HSE predicts that cubic HfVF6 [Fm-3m] has a V/N of 17 Å3/atom. In the lab, it shows a volume of 16.25 Å³/atom (diffraction).